Computed values

ZnO (F-43m) by DFT-LDA => arithmetic mean of the Voigt and Reuss shear moduli 39.69 GPa, Young's modulus E in the Hill approximation 109.9 GPa, elastic stiffness constant C11 183.8 GPa, elastic stiffness constant C12 145.6 GPa, elastic stiffness constant C44 64.38 GPa; vs lab value: ZnO (wurtzite, P63mc): Young's modulus = 124 GPa (Voigt average from measured single-crystal stiffnesses); ZnO (zincite, P63mc): shear modulus = 46.8 GPa (single crystal, 298 K)
TaNbSb2 (P1), P1 order by PET-OMat-S+D3(BJ) (machine-learned potential) => arithmetic mean of the Voigt and Reuss shear moduli 65.32 GPa, Young's modulus E in the Hill approximation 170.0 GPa, highest Gamma-point phonon wavenumber of the calculated cell 260.5 1/cm, energy relative to the ordered Pc structure -0.261 meV per atom, polycrystalline Poisson's ratio ν (Hill average) 0.301, aggregate compressional wave velocity V_P 4.713 km s⁻¹
In3Sb2As (I-4m2) by r2SCAN+D4 (remark: doubtful) => arithmetic mean of the Voigt and Reuss shear moduli 22.18 GPa, Young's modulus E in the Hill approximation 57.76 GPa, elastic stiffness constant C11 81.45 GPa, elastic stiffness constant C12 27.32 GPa, elastic stiffness constant C13 37.91 GPa, elastic stiffness constant C33 68.80 GPa
cubic BaF₂ by MACE-MPA-0 (machine-learned potential) => arithmetic mean of the Voigt and Reuss shear moduli 22.55 GPa, Young's modulus E in the Hill approximation 59.63 GPa, elastic stiffness constant C11 85.81 GPa, elastic stiffness constant C12 40.86 GPa, elastic stiffness constant C44 22.60 GPa, polycrystalline Poisson's ratio ν (Hill average) 0.322; vs lab value: shear modulus = 25.5 GPa (298 K, Hill average of single-crystal elastic constants, ultrasonic), Young's modulus = 66.8 GPa (298 K, Hill average of single-crystal elastic constants), C11 = 91.99 GPa (single crystal, 298 K), C12 = 41.48 GPa (cubic, single crystal, 293 K), C44 = 24.98 GPa (300 K, ultrasonic pulse-echo), Poisson's ratio = 0.309 (298 K, adiabatic, Hill average of single-crystal elastic constants, ultrasonic)
TiSiC2 (P3m1) by MACE-MPA-0 (machine-learned potential) => arithmetic mean of the Voigt and Reuss shear moduli 63.35 GPa, Young's modulus E in the Hill approximation 167.9 GPa, elastic stiffness constant C11 282.1 GPa, elastic stiffness constant C12 152.8 GPa, elastic stiffness constant C13 86.99 GPa, elastic stiffness constant C33 244.2 GPa
hexagonal NbSiC₂ (P6₃mc, #186) by MACE-MPA-0 (machine-learned potential) => arithmetic mean of the Voigt and Reuss shear moduli 49.81 GPa, Young's modulus E in the Hill approximation 131.8 GPa, elastic stiffness constant C11 206.3 GPa, elastic stiffness constant C12 85.38 GPa, elastic stiffness constant C13 90.88 GPa, elastic stiffness constant C33 172.6 GPa
Ta2Mo2GeSi7 (P4mm) by PET-MAD-S 1.6 (machine-learned potential) => arithmetic mean of the Voigt and Reuss shear moduli 156.7 GPa, Young's modulus E in the Hill approximation 360.4 GPa, elastic stiffness constant C11 312.5 GPa, elastic stiffness constant C12 116.4 GPa, elastic stiffness constant C13 65.21 GPa, elastic stiffness constant C33 429.8 GPa
rhombohedral CoCu₃ (R-3m, #166) by EAM (force field) => arithmetic mean of the Voigt and Reuss shear moduli 53.80 GPa, Young's modulus E in the Hill approximation 142.4 GPa, elastic stiffness constant C11 234.0 GPa, elastic stiffness constant C12 99.93 GPa, elastic stiffness constant C13 75.81 GPa, elastic stiffness constant C33 239.1 GPa
In5P3Sb2 (Cm) by MACE-MPA-0 (machine-learned potential) => arithmetic mean of the Voigt and Reuss shear moduli 21.30 GPa, Young's modulus E in the Hill approximation 56.35 GPa, polycrystalline Poisson's ratio ν (Hill average) 0.323, Vickers hardness H_V from an empirical formula 3.217 GPa, aggregate compressional wave velocity V_P 4.017 km s⁻¹, v_t (polycrystal) 2.056 km s⁻¹
cubic PbZrO3 (Pm-3m) by MACE-MPA-0+D3(BJ) (machine-learned potential) => arithmetic mean of the Voigt and Reuss shear moduli 76.39 GPa, Young's modulus E in the Hill approximation 198.8 GPa, elastic stiffness constant C11 312.9 GPa, elastic stiffness constant C12 93.36 GPa, elastic stiffness constant C44 59.73 GPa, polycrystalline Poisson's ratio ν (Hill average) 0.301; vs lab value: C11 = 212.3 GPa (cubic perovskite, single crystal, paraelectric phase, about 151 K above the antiferroelectric transition, Brillouin light scattering), C44 = 71.3 GPa (cubic perovskite, single crystal, paraelectric phase, about 151 K above the antiferroelectric transition, Brillouin light scattering)
orthorhombic TaW₃ (Ama2, #40) by PET-MAD-S 1.6 (machine-learned potential) => arithmetic mean of the Voigt and Reuss shear moduli 112.2 GPa, Young's modulus E in the Hill approximation 288.8 GPa, polycrystalline Poisson's ratio ν (Hill average) 0.288, aggregate compressional wave velocity V_P 4.540 km s⁻¹, v_t (polycrystal) 2.479 km s⁻¹, Debye temperature (elastic) 322.3 K
CuPt-type In₀.₅Ga₀.₅As by PET-OMAD-S (machine-learned potential) => arithmetic mean of the Voigt and Reuss shear moduli 28.93 GPa, Young's modulus E in the Hill approximation 74.29 GPa, energy per atom referenced to the P3m1 structure -3.32 meV per atom, polycrystalline Poisson's ratio ν (Hill average) 0.284, Vickers hardness H_V from an empirical formula 4.368 GPa, aggregate compressional wave velocity V_P 4.199 km s⁻¹